First-principles data

formula  space group  system  functional  remark  net moment [μB/atom]  measured
BaWFeP2  I-4m2  (100) surface, 3.8 Å film  vdW-DF2  -  0.40  -
TiCo3  I4/mmm  -  GGA-PBEsol  -  0.74  -
CoPtNiAl(11-20) surface  R3m  8.1 Å film  HSE06 hybrid DFT  -  0.67  -
ZrRu2Si2  -  (100) slab, about 8 Å thick (on the ordered crystal's own axes), with Ni for the outermost Ru  r2SCAN meta-GGA  -  0.08  -
Ir2CoPt(110) surface  P4mm  7.6 Å film  vdW-DF2  doubtful  0.37  -
RuCo2Ni2  C2/m  (100) surface, 7.2 Å film  r2SCAN meta-GGA  -  1.22  -
BiMnSe3(010) surface  P21/m  5.5 Å film  HSE06 hybrid DFT  -  0.67  -
BaCoF6  R-3m  (11-20) surface, 10.9 Å film  HSE06 hybrid DFT  doubtful: the cell isn't fully relaxed  0.46  -
WV2IrO8  Imm2  (010) surface, 9.9 Å film  HISS  -  0.19  -
Co2Ni3Pd3  P2/m  -  r2SCAN meta-GGA  -  0.89  -
BaMnRhP2(100) surface  I-4m2  7.8 Å film  GGA-PBEsol  -  0.42  -
Fe2Pd7(010) surface  Fmmm  11.3 Å film  GGA-PBEsol  -  0.97  -
Mn4FeNi5  P4/mmm  -  r2SCAN meta-GGA  -  2.25  -
CoAu2AgIn(11-20) surface  P3m1  4.3 Å film  HISS  -  0.38  -
RuCo4Ni2(100) surface  I4mm  6.3 Å film  r2SCAN meta-GGA  doubtful: the cells may differ in a second way, such as a distortion that only some of them made, so their differences needn't come from the stated change  1.42  -
Co2TeO3Cl2  P21/m  atomically thin sheet, 1 layer  HSE06 hybrid DFT  -  0.75  -
CrTiCN  P4mm  -  HSE06 hybrid DFT  -  0.63  -
MnAu2Ag(100) surface  I-4m2  4.0 Å film  DFT-LDA  -  1.08  -
Ti2Au3  I4/mmm  -  r2SCAN meta-GGA  -  0.35  -
MnGa2O4(110) surface  C2/m  8.6 Å film  N12  not the ground state  0.71  -
BaAgSb  -  (100) slab, about 7 Å thick (on the ordered crystal's own axes), with Cu for the outermost Ag  GGA-PBEsol  -  0.02  -
EuSe2  Immm  -  r2SCAN meta-GGA  -  2.00  EuSe2 (tetragonal, I4/mcm): saturation moment per atom 2.333 μB (single crystal, in a saturating field, 2 K, isothermal magnetisation)
FeNiZn2  P4/mmm  -  r²SCAN+rVV10  -  0.63  -
Mg2Sc2MnS6  -  (110) film, about 10 Å thick (on the ordered crystal's own axes), with Te for the outermost S  HSE06 hybrid DFT  -  0.45  -
CoS2O6F2  P-3  atomically thin sheet, 2 layers  rVV10  -  0.27  -
ZrAu2  -  (100) slab, about 7 Å thick, with Cu for the outermost Au  r2SCAN meta-GGA  -  0.19  -
RhPd4Ni4  -  (100) film, about 8 Å thick (on the ordered crystal's own axes), with Co for the outermost Ni  GGA-PBEsol  -  0.87  -
hexagonal close-packed Ni(11-20) surface  -  6.1 Å film  DFT-LDA  -  0.67  -
RbNdO2  R-3m  -  MS-B86bl  -  0.75  -
YMn2GeSi  -  (100) film, about 8 Å thick  r2SCAN meta-GGA  -  1.36  -
Hf2MnB2  P4/mbm  (101) surface, 8.7 Å film  r2SCAN meta-GGA  -  0.34  -
Ti2V4Co5Ir  Imm2  -  SOGGA  -  0.76  -